At the HSE12s level, MgZnO$_{2}$ (magnesium zinc oxide) (space group I4$_{1}$/amd) (-0.8% uniaxial strain along [001]) shows a calculated minimum direct band gap of 5.304 eV. In experiments on MgZnO2 (alloy, P63mc), the band gap is 4.5 eV (film).

According to r²SCAN+SOC, HfMoZrCN$_{2}$ (space group Cmcm) has a volume per atom of 12 Å3/atom.

According to DFT (PBEsol), Al5AsSb4 (space group R3m) (-0.8% biaxial strain in the (0001) plane) has a volume per atom of 28 Å3/atom.

According to MS-PBEl, Cu$_{3}$Sb (copper antimonide) (space group I4/mmm) has a density of electronic states g(E) within roughly 0.2 eV on either side of the Fermi level of 0.356 states/eV per atom and an average band velocity magnitude at E$_{F}$ of 8.913 10⁵ m/s.

According to HSE06 hybrid DFT, K$_{2}$TeS$_{2}$ (space group Cmc2$_{1}$) (remark: without LO-TO splitting) has an ω$_{max}$(Γ) of 357 cm^-1.

At the HSE06+D3(BJ) level, MoReS$_{3}$Se (space group P3m1) shows a volume per atom of 17 Å3/atom.

According to DFT (PBEsol), TeO2 (space group Fdd2) (remark: doubtful: it relaxed to a cell whose proportions differ from the given one's by over 8%) has a θ$_{D}$ from elastic constants of 248.7 K. Experimentally, TeO2 (P43212) has a Debye temperature of 232 K (calorimetric, specific heat down to 0.06 K).

According to GAM, VMoN (vanadium molybdenum nitride) (space group Imma) (on the lattice of TiMoN) has a calculated VBM–CBM gap of 0.0 eV.

According to r2SCAN meta-GGA, KAuO2 (space group C2/m) (remark: doubtful: two programs disagree under PBEsol) has an E$_{form}$ of -0.9 eV atom⁻¹.

At the SCAN level, cubic ScN (+4.5% uniaxial strain along [111], other dimensions held) shows a calculated minimum direct band gap of 1.210 eV. In experiments on unstrained ScN (rock-salt, Fm-3m), the smallest direct gap is 2.1 eV.

At the DFT (PBEsol) level, Sn$_{5}$Se$_{7}$ (tin selenide) (space group C2/m) (remark: without LO-TO splitting) shows an ω$_{max}$(Γ) of 188 cm^-1.

At the optPBE-vdW level, Ag$_{2}$ScF$_{5}$ (silver scandium fluoride) (space group Immm) shows a m$_{e}$* of 0.63 m₀.

At the PET-MAD-S 1.6 (machine-learned potential) level, KMg$_{4}$As$_{3}$ (potassium magnesium arsenide) (space group R-3m) shows an elastic stiffness c44 of 24.37 GPa, a ν$_{H}$ of 0.199, a polycrystalline longitudinal sound velocity of 4.814 km s⁻¹, a S-wave velocity of the polycrystalline material of 2.950 km s⁻¹ and a θ$_{D}$ from elastic constants of 331.2 K.

According to DFT (PBEsol), ilmenite-type CaSnO$_{3}$ (-2% uniaxial strain along [11-20]) has an elastic strain energy of 2.630 meV/atom and a longitudinal stress in uniaxial tension (+) or compression (−) of -3.080 GPa.

According to HSEsol+SOC, C14 ZrAl$_{2}$ has a density of electronic states g(E) within roughly 0.4 eV on either side of the Fermi level of 0.267 states/eV per atom.

According to r2SCAN meta-GGA, MgLiVO$_{4}$ (magnesium lithium vanadium oxide) (space group Cmcm) has a static k value of 9. Experiment gives it a static permittivity of 9.1 (microwave dielectric measurement).